Simulation summary

formula	symmetry	system	experimental value	functional	remark	result
K2Pb7	P-3m1	-	-	PET-OMAD-S (machine-learned potential)	doubtful: it relaxed to a cell whose proportions differ from the given one's by over 8%	Hill-averaged shear modulus GH 5.25 GPa; Hill Young's modulus EH 14.66 GPa; C11 36.04 GPa; C12 18.35 GPa; C13 20.11 GPa; C33 26.52 GPa
cubic Ni₃CoSi₈	Pm3̄m	neutral cobalt self-interstitial (Coᵢ), 24-atom cell, from the pure elements	-	DFT (LDA)	doubtful: it includes the strain energy of another functional's geometry	defect formation energy -0.18 eV
monoclinic Mo₃WSe₄Te₄	Pm	neutral missing tellurium atom (v_Te) (site 2 of 4), 24-atom cell	-	rev-vdW-DF2	-	mean radial shift ⟨Δr⟩ of the defect's first neighbours (negative if inward) -0.081 Å; max. displacement of host atoms 0.098 Å
orthorhombic NiGe(001) surface	Pnma	5.7 Å film	-	DFT (LDA)	-	work function φ 4.58 eV
2H-SnS₂	-	aluminum-on-tin substitution (Al_Sn), under -2.4% of biaxial strain in the (0001) plane, 25% Al	undoped SnS2 (berndtite, P-3m1): band gap 2.1 eV	DFT-PBE	-	calculated largest gap near EF 0.858 eV; calculated highest occupied to lowest unoccupied eigenvalue gap 0.000 eV
A15 Cr₃Si	-	neutral antisite chromium on the silicon sublattice (Cr_Si), 32-atom cell, Si-rich	-	DFT-r2SCAN	-	defect formation energy 2.75 eV
AlB2-type TiB₂(112̄0) surface	P6/mmm	6.0 Å film	-	PET-OMAD-S (machine-learned potential)	-	surface energy per unit area 4.06 J/m2
Cd2SeTe	R3m	(11-20) surface, 6.8 Å film	-	DFT-PBE	-	conduction band minimum below the vacuum level 4.05 eV
orthorhombic Ge₃Si₃N₈	Imm2	-	-	DFT (LDA)	doubtful: it includes the strain energy of another functional's geometry	formation enthalpy -0.98 eV/atom
trigonal Ag₂F(101̄0) surface	P3̄m1	5.0 Å film	-	DFT (LDA)	-	surface energy per unit area 0.78 J/m2
orthorhombic NbTaN₂(110) surface	Cmc2₁	8.2 Å film	-	r²SCAN+SOC	doubtful: it includes the strain energy of another functional's geometry	surface energy per unit area 3.11 J/m2
trigonal H₂Cd₂O₂BrCl	P3m1	sulfur-on-bromine substitution (S_Br), 11.1% S	-	DFT-HSE06	-	calculated largest gap near EF 2.135 eV; calculated highest occupied to lowest unoccupied eigenvalue gap 0.000 eV; total magnetization of the cell 1 Bohr magnetons; largest local spin magnetic moment μ_spin 0.485 Bohr magnetons
monoclinic ZnCd₃S₂Se₂(010) surface	Cm	4.1 Å film	-	DFT-PBEsol	-	VBM depth below vacuum 6.05 eV
LiBeAs	P4/nmm	P substituting for As, 1 in 8	-	DFT-r2SCAN	-	calculated largest gap near EF 1.431 eV; calculated highest occupied to lowest unoccupied eigenvalue gap 1.431 eV
rhombohedral BiNaS₂(112̄0) surface	R3̄m	8.1 Å film	-	optB88-vdW	-	surface energy per unit area 0.63 J/m2
AlAs	-	zinc-on-aluminum substitution (Zn_Al), 1 in 16	-	PET-OMat-S (machine-learned potential)	-	ΔE_sub 0.87 eV
trigonal Ga₂AsSb	P3m1	neutral antisite antimony on the gallium sublattice (Sb_Ga) (next to 1 As and 3 Sb), 36-atom cell, from the pure elements	-	DFT-PBE	doubtful: it includes the strain energy of another functional's geometry	defect formation energy 2.02 eV
Ti2PtPdSi2	Pmn21	(100) surface, 5.7 Å film	-	DFT-PBE	-	work function φ 4.48 eV
YCI	-	sheet	-	DFT-r2SCAN	-	DOS near EF (about ±0.4 eV) 0.253 states/eV per atom
Pb3C2Ge	P3m1	(11-20) surface, 8.0 Å film	-	DFT (LDA)	-	conduction band minimum below the vacuum level 4.40 eV
orthorhombic MoP₂(010) surface	Cmc2₁	11.2 Å film	bulk MoP2 (orthorhombic Cmc21): band gap 0 eV (metallic, no gap)	DFT-PBEsol	-	calculated bandgap 0.00 eV
rhombohedral AlGaO₃(112̄0) surface	R3̄	7.4 Å film	-	DFT-PBEsol	-	VBM depth below vacuum 7.07 eV
monoclinic In₂Sc₃N₅	C2/m	neutral missing scandium atom (v_Sc) (site 1 of 2), 30-atom cell	-	DFT-PBE	doubtful: the moment doesn't fit the electron count, so bands are partly filled on this k-mesh	total magnetization of the cell 0.530 Bohr magnetons; largest local spin magnetic moment μ_spin 0.055 Bohr magnetons
SnGeO4	P21/c	-	-	DFT-PBEsol	-	calculated bandgap 0.60 eV